Simulation summary

BLYP gives a neutral O interstitial in ZrSiC2 (R3m) (64-atom cell) a computed largest gap near EF of 1.014 eV and a computed gap between the highest occupied and lowest unoccupied levels of 1.014 eV.

DFT-PBEsol predicts that tetragonal W3MoO12 (#75) has a computed largest gap near EF of 0.728 eV and a computed gap between the highest occupied and lowest unoccupied levels of 0.728 eV.

Experiment gives Ga4As3P (alloy, F-43m) a band gap of 1.72 eV (film, photoluminescence). HSE06@PBE predicts that neutral arsenic on the gallium site in cubic Ga4As3P (#215) (32 atoms/cell) has a computed largest gap near EF of 0.742 eV and a computed gap between the highest occupied and lowest unoccupied levels of 0.742 eV.

r2SCAN+rVV10 gives a neutral H interstitial in CdHgTe2 (P3m1) (36-atom cell) a computed largest gap near EF of 0.216 eV and a computed gap between the highest occupied and lowest unoccupied levels of 0.000 eV.

Experimentally, undoped YPtSb (F-43m) has a band gap of 0.16 eV (high-temperature resistivity). DFT-HSE06 predicts that neutral interstitial yttrium in half-Heusler YPtSb (48 atoms/cell) (remark: doubtful: the moment doesn't fit the electron count, so bands are partly filled on this k-mesh) has a computed largest gap near EF of 0.567 eV, a computed gap between the highest occupied and lowest unoccupied levels of 0.000 eV, a net spin magnetisation per cell of 2 μB and a maximum atom-resolved spin moment of 0.295 μB.

DFT-PBE gives monoclinic Sr2TiSnO6 (#12) a computed largest gap near EF of 2.773 eV and a computed gap between the highest occupied and lowest unoccupied levels of 2.773 eV.

As measured, CdSe (F-43m) has a band gap of 1.7 eV (sphalerite, 300 K, direct). DFT-PBEsol gives zinc blende CdSe a computed largest gap near EF of 0.483 eV and a computed gap between the highest occupied and lowest unoccupied levels of 0.483 eV.

In the lab, undoped ZnIn2S4 (R3m) shows a band gap of 2.86 eV (300 K, direct, allowed, optical). HSE06@PBE predicts that the neutral sulfur vacancy (next to 3 In and 1 Zn) in 3R-ZnIn2S4 (28 atoms/cell) has a computed largest gap near EF of 1.345 eV and a computed gap between the highest occupied and lowest unoccupied levels of 1.345 eV.

r2SCAN+D3(BJ) predicts that substitutional tin on the aluminum site (site 1 of 4) in monoclinic Ga3Al4P2As5 (#8) (doped with 12.5% tin) has a computed largest gap near EF of 1.568 eV and a computed gap between the highest occupied and lowest unoccupied levels of 0.000 eV.

DFT-PBE gives substitutional magnesium on the silver site (6-fold site) in monoclinic Ag2PbO2 (#15) (doped with 25% magnesium) a computed largest gap near EF of 1.067 eV and a computed gap between the highest occupied and lowest unoccupied levels of 0.000 eV.

Measurements on GaAlO3 (alloy, R-3c) find a band gap of 6.45 eV (film, XPS energy-loss onset). PBE0@PBE gives monoclinic GaAlO3 (#8) a computed largest gap near EF of 5.725 eV and a computed gap between the highest occupied and lowest unoccupied levels of 5.725 eV.

As measured, Ba0.5Sr0.5TiO3 (alloy, Pm-3m) has an optical gap of 3.2 eV (film, spin-coated at 8000 rpm on Si, annealed at 850 C, Tauc plot from reflectance). DFT-r2SCAN predicts that substitutional nitrogen on the oxygen site (5-fold site) in rhombohedral BaSrTi2O6 (#160) (doped with 16.7% nitrogen) has a computed largest gap near EF of 0.342 eV and a computed gap between the highest occupied and lowest unoccupied levels of 0.000 eV.